DFT results

Compound; Space group; System; Functional; Remark; Result; lab value
hexagonal TaSiC₂; #186; -; DFT (PBE); -; "mass per unit volume 7.777 g/cm³; mean NN distance 1.969 Å; a-axis length 3.224 Å; cell length c 11.06 Å; average distance from the Ta site to its 4 nearest neighbors 2.087 Å"; -
Ru3SiGe4; P3m1; -0.75% biaxial strain in the (0001) plane; PET-OMat-S (machine-learned potential); -; "ΔE vs. the undeformed cell 0.879 meV per atom; average of the two in-plane principal stresses (tension taken as positive) -1.055 GPa"; -
orthorhombic Sc₂NbVAl₄Sb₄; #21; -; PW91; doubtful: it includes the strain energy of another functional's geometry; formation energy per atom -0.23 eV atom⁻¹; -
tetragonal Na₂Mn₂CS; #99; -; DFT (PBEsol); -; formation energy per atom -0.22 eV atom⁻¹; -
monoclinic PdSeS; #14; +1% strain along the [001] axis, no transverse cell relaxation; rVV10; -; lowest ω_opt(Γ) (< 0 if imaginary) 28.15 cm-1; -
NaAuC2N2; R-3; -1% biaxial strain in the (0001) plane; DFT (PBEsol); -; atomic volume 16.7 A^3/atom; -
monoclinic LuScSi₂O₇; #5; -1.5% equibiaxial strain in (001); vdW-DF-cx; -; CBM effective mass 2.06 m0; -
tetragonal MnFePt₆; #139; -; DFT (PBE); -; net magnetization 0.00 μ_B/atom; -
monoclinic ordered Sn₀.₇₅Ge₀.₂₅O₂; #3; -; DFT-LDA; -; calculated direct band gap 1.241 eV; -
Ba2ZrTiO6; Fm-3m; -3.6% uniaxial strain along [001], other dimensions held; DFT (PBEsol); -; "ΔE vs. the undeformed cell 20.18 meV per atom; uniaxial stress (tension positive) -13.92 GPa"; -
Rb2Cu2Cl3Br3; Cm; on the lattice of Cs2Cu2Cl3Br3; DFT (PBEsol); doubtful; "DOS within ~0.2 eV of E_F 0.415 states/eV per atom; spin polarisation of the electronic states near the Fermi level -33.65 %"; -
monoclinic Sn₂Ge₃SiN₈; #6; +1% equibiaxial strain in (001); DFT (PBE); -; "longest center-to-vertex distance in the Sn coordination polyhedron 2.111 Å; (001) out-of-plane strain -0.674 %"; -
Co2FeAl; Fm-3m; -; DFT (PBEsol); doubtful; "DOS within ~0.2 eV of E_F 0.285 states/eV per atom; spin polarisation of the electronic states near the Fermi level 50.77 %"; -
rhombohedral NdCuO₂; #166; -; DFT (PBE); -; atomic volume 17.2 A^3/atom; volume 16.99 Å³/atom (diffraction)
hcp magnesium; #194; -; LDA (VWN); -; "DOS within ~0.2 eV of E_F 0.385 states/eV per atom; ⟨v_F⟩ 10.07 10⁵ m/s; polarization-averaged intraband plasma energy 7.918 eV; ω_p (basal plane) 7.692 eV; c-axis Drude plasma frequency 8.352 eV; ρ_0λ averaged over transport directions 9.158 10⁻¹⁶ Ω m²"; -
cubic ZnSO₄ (zinc sulfate); #216; at 6 gigapascals; DFT (PBE); -; atomic volume 18.9 A^3/atom; ZnSO4 (Pnma) at ambient pressure: volume 11.48 Å³/atom (diffraction)
WS₂ (tungsten disulfide); -; freestanding sheet; DFT-LDA; -; ionisation energy 5.93 eV; -
hexagonal Na₂SrSnO₄; #187; uniaxial strain ε = -0.8% along [0001]; GLLB-SC; -; CBM effective mass 0.68 m0; -
trigonal Zn₃SeTe₂; #156; -; PBEsol+D3; -; "hole conductivity effective mass (directional harmonic mean) 0.193 m0; G_VRH 21.23 GPa; Hill-averaged Young's modulus 56.78 GPa; C11 92.87 GPa; C12 44.51 GPa"; -
orthorhombic Sn₂SiGeSe₈; #44; -; MACE-MPA-0 (machine-learned potential); -; lowest ω_opt(Γ) (< 0 if imaginary) -114.5 cm-1; -
tetragonal ordered Zr₀.₅Hf₀.₅O₂; #115; -; DFT-LDA; -; calculated band-gap energy 4.19 eV; -
BaPbTiSnO6; I-4; -; MACE-MPA-0+D3(BJ) (machine-learned potential); -; lowest ω_opt(Γ) (< 0 if imaginary) -41.25 cm-1; -
monoclinic FeCd₁₃; #12; +3% strain along the [010] axis, no transverse cell relaxation; DFT (PBEsol); doubtful; net magnetization 0.15 μ_B/atom; -
rhombohedral Y₂CdP₂Br₂; #160; -; TPSS; -; hole conductivity effective mass (directional harmonic mean) 1.605 m0; -